- K2PbBr4 (Cmmm): r2SCAN shifted to the HSE06 gap + spin-orbit coupling refractive index at 589 nm (along a) 1.86, refractive index at 589 nm (along b) 1.89, refractive index at 589 nm (along c) 1.92
- Na2YBiS4 (P2/m): r2SCAN shifted to the HSE06 gap + spin-orbit coupling refractive index at 589 nm (nearly perpendicular to the ab plane) 2.68, refractive index at 589 nm (at 6° from a) 3.01, refractive index at 589 nm (along b) 3.02
- SrPa2PuO8 (I-4m2): r2SCAN shifted to the HSE06 gap refractive index at 589 nm (across c) 2.25, refractive index at 589 nm (along c) 2.24
- C16H14Cl2CuN4S2 (P21/c): r2SCAN+rVV10 shifted to the HSE06 gap refractive index at 589 nm (at 19° from a) 1.82, refractive index at 589 nm (along b) 1.88, refractive index at 589 nm (at 13° from c) 1.99
- TiH2I3 (P63/mmc): r2SCAN+U+rVV10 shifted to the HSE06 gap refractive index at 589 nm (across c) 2.23, refractive index at 589 nm (along c) 2.42
- BaTcF6 (R-3): r2SCAN shifted to the HSE06 gap refractive index at 589 nm (across c) 1.62, refractive index at 589 nm (along c) 1.66
- KMg4(PO4)3 (Pnnm): r2SCAN shifted to the HSE06 gap refractive index at 589 nm (along a) 1.57, refractive index at 589 nm (along b) 1.57, refractive index at 589 nm (along c) 1.58
- PaMo6S8 (R-3): r2SCAN shifted to the HSE06 gap refractive index at 589 nm (across c) 4.53, refractive index at 589 nm (along c) 4.85
- MnPSe3 (manganese phosphorus triselenide) (R-3): r2SCAN+rVV10 shifted to the HSE06 gap refractive index at 589 nm (across c) 3.15, refractive index at 589 nm (along c) 2.58
- Gd3Si2O8Br (Ima2): r2SCAN shifted to the HSE06 gap refractive index at 589 nm (along a) 1.84, refractive index at 589 nm (along b) 1.85, refractive index at 589 nm (along c) 1.84
- Rb2BiPuTe4 (P2/m): r2SCAN+rVV10 shifted to the HSE06 gap refractive index at 589 nm (nearly perpendicular to the ab plane) 2.73, refractive index at 589 nm (at 3° from a) 3.11, refractive index at 589 nm (along b) 3.40
- KFe2Se3 (Cmcm): r2SCAN shifted to the HSE06 gap refractive index at 589 nm (along a) 3.33, refractive index at 589 nm (along b) 2.71, refractive index at 589 nm (along c) 3.30
- C12H15N3O (P-1): r2SCAN+rVV10 shifted to the HSE06 gap refractive index at 589 nm (at 39° from c) 1.70, refractive index at 589 nm (at 33° from b) 1.78, refractive index at 589 nm (at 36° from a) 1.80
- ThHTeI (R3m): r2SCAN+rVV10 shifted to the HSE06 gap refractive index at 589 nm (across c) 2.93, refractive index at 589 nm (along c) 2.82
- V2O3 (P1): r2SCAN+U shifted to the HSE06 gap refractive index at 589 nm (at 28° from b) 2.40, refractive index at 589 nm (at 17° from a) 2.41, refractive index at 589 nm (at 19° from c) 2.49
- Y2WO4(TeO3)2 (C2/c): r2SCAN shifted to the HSE06 gap refractive index at 589 nm (along b) 2.14, refractive index at 589 nm (at 3° from a) 2.16, refractive index at 589 nm (nearly perpendicular to the ab plane) 2.22
- NaMgAsO4 (I-4): r2SCAN shifted to the HSE06 gap refractive index at 589 nm (across c) 1.56, refractive index at 589 nm (along c) 1.55
- C8H6N4OS (P-1): r2SCAN+rVV10 shifted to the HSE06 gap refractive index at 589 nm (at 36° from c) 1.74, refractive index at 589 nm (at 46° from b) 1.90, refractive index at 589 nm (at 28° from a) 1.95
- Rb2LiAg3F12 (R-3): r2SCAN shifted to the HSE06 gap refractive index at 589 nm (across c) 1.67, refractive index at 589 nm (along c) 1.83
- BaGeN2 (I-42d): r2SCAN shifted to the HSE06 gap refractive index at 589 nm (across c) 2.46, refractive index at 589 nm (along c) 2.34
- Rb3Ho2TmO6 (C2/m): r2SCAN shifted to the HSE06 gap refractive index at 589 nm (perpendicular to the ab plane) 1.81, refractive index at 589 nm (along a) 1.87, refractive index at 589 nm (along b) 1.87
- H-LaBO3 (P21/m): r2SCAN shifted to the HSE06 gap refractive index at 589 nm (at 23° from c) 1.75, refractive index at 589 nm (along b) 1.84, refractive index at 589 nm (at 41° from a) 1.87; vs experiment: LaBO3 (Pnma): refractive index 1.8 (powder, at 589 nm, least principal value, grain immersion in white light)
- La2MnO5 (P21/c): r2SCAN+U shifted to the HSE06 gap refractive index at 589 nm (at 4° from a) 2.41, refractive index at 589 nm (along b) 2.46, refractive index at 589 nm (nearly perpendicular to the ab plane) 2.48
- Ac4Co3FeO12 (P-1): r2SCAN+U shifted to the HSE06 gap refractive index at 589 nm (along c) 2.81, refractive index at 589 nm (at 42° from a) 3.21, refractive index at 589 nm (at 42° from b) 3.22
- Cu3CdCl8 (C2/m): r2SCAN+rVV10 shifted to the HSE06 gap refractive index at 589 nm (perpendicular to the bc plane) 1.83, refractive index at 589 nm (along c) 2.16, refractive index at 589 nm (along b) 2.19
- MgPo(BO3)2 (R-3): r2SCAN shifted to the HSE06 gap + spin-orbit coupling refractive index at 589 nm (across c) 2.19, refractive index at 589 nm (along c) 2.06
- TmNi2SbO6 (R3): r2SCAN+U shifted to the HSE06 gap refractive index at 589 nm (across c) 2.03, refractive index at 589 nm (along c) 2.01
- MgMn4Cr2O12 (C2): r2SCAN+U+rVV10 shifted to the HSE06 gap refractive index at 589 nm (perpendicular to the ab plane) 2.14, refractive index at 589 nm (along b) 2.61, refractive index at 589 nm (along a) 2.62
- BiNb3(PO4)6 (R3): r2SCAN shifted to the HSE06 gap refractive index at 589 nm (across c) 1.88, refractive index at 589 nm (along c) 1.87
- K3InSi2O7 (P63/mmc): r2SCAN shifted to the HSE06 gap refractive index at 589 nm (across c) 1.62, refractive index at 589 nm (along c) 1.63
- C10H11ClN2OS (P-1): r2SCAN+rVV10 shifted to the HSE06 gap refractive index at 589 nm (at 38° from b) 1.72, refractive index at 589 nm (at 48° from c) 1.81, refractive index at 589 nm (at 44° from a) 1.91
- C14H28Eu2N4O24 (P-1): r2SCAN+rVV10 shifted to the HSE06 gap refractive index at 589 nm (at 18° from b) 1.58, refractive index at 589 nm (at 46° from a) 1.65, refractive index at 589 nm (at 52° from c) 1.71